quartz (SiO2) (space group P3_221, No. 154), (0001) slab, 5.5 Å slab by HSE06@PBE → electron affinity 4.21 eV [observed: SiO2 (phase not stated): electron affinity = 0.9 eV]
tetragonal GeS2 (110) (space group I-42d, No. 122), 7.9 Å slab by DFT-PBEsol → electron affinity 4.68 eV
CdTe (110), 6.9 Å slab by HSE06@PBE → electron affinity 3.43 eV [observed: CdTe (F-43m): electron affinity = 4.28 eV]
ordered In0.5Ga0.5As0.5Sb0.5 (100) (space group Pmm2, No. 25), 10.9 Å slab by DFT-PBE → electron affinity 4.10 eV
I-WCu2S4 (space group I-42m, No. 121), 2D form, 2-layer by HSE03 → electron affinity 4.03 eV
AlSb (110), 8.8 Å slab by DFT (LDA) → electron affinity 4.26 eV [observed: electron affinity = 3.65 eV (single crystal, (110) face, photoelectric threshold minus gap)]
Ga2O3, (100) film, about 12 Å thick, with In for the outermost Ga by RPBE → electron affinity 4.22 eV
Al2AsSb (space group R3m), (11-20) surface, 10.5 Å film by DFT-PBEsol → electron affinity 4.57 eV
ordered Sn0.2Ge0.8Se0.2Te0.8 (11-20) (space group R3m, No. 160), 4.2 Å slab by DFT-PBEsol → electron affinity 4.01 eV
ZnS, (110) slab, about 10 Å thick, with tellurium in place of the outermost sulfur by DFT-PBEsol → electron affinity 3.37 eV
ordered Ga0.8Al0.2Sb (11-20) (space group R3m, No. 160), 8.7 Å slab by PW91 → electron affinity 4.03 eV
BiCdS2Br (010) (space group C2/m, No. 12), 8.0 Å slab by DFT (LDA) → electron affinity 4.59 eV
InCuO2 (11-20) (space group R3m, No. 160), 7.0 Å slab by DFT-PBEsol → electron affinity 4.61 eV
YLaO3 (11-20) (space group P-3m1, No. 164), 5.6 Å slab by DFT-PBE (remark: doubtful: the cell's symmetry or starting geometry may have kept it from a lower structure) → electron affinity 1.38 eV
β-MgCl2 (space group P-3m1), sheet, 1 layer by PBE+D3 → electron affinity 2.01 eV
ordered Ga0.5Al0.5P (11-20) (space group P3m1, No. 156), 9.6 Å slab by DFT (LDA) → electron affinity 4.15 eV
In3Se2S (space group Cm), sheet, 1 layer by vdW-DF-cx (remark: doubtful) → electron affinity 4.47 eV
ordered Sc0.5In0.5N (11-20) (space group R-3m, No. 166), 6.5 Å slab by DFT-PBEsol → electron affinity 3.94 eV
InAl2Sb3 (space group P3m1), (11-20) surface, 8.9 Å film by DFT-PBEsol → electron affinity 4.10 eV
ordered AlTe0.25Se0.375S0.375 (space group Cm, No. 8), 2D form, 2-layer by DFT (LDA) (remark: doubtful) → electron affinity 4.20 eV
GaLiO2 (001) (space group I4_1/amd, No. 141), 10.7 Å slab by DFT-PBEsol → electron affinity 4.04 eV
alpha-SnO (space group P4/nmm, No. 129), 2D form, 2-layer by PBE+D3 → electron affinity 3.51 eV [observed: SnO (P4/nmm): electron affinity = 3.8 eV (printed film about 4 nm thick, UPS)]
ThTe2I2 (space group C2/m, No. 12), 2D form, 1L by rVV10 → electron affinity 4.24 eV
WSSe (space group R3m, No. 160), 2D form, 1L by HSE06@PBE (remark: doubtful) → electron affinity 3.65 eV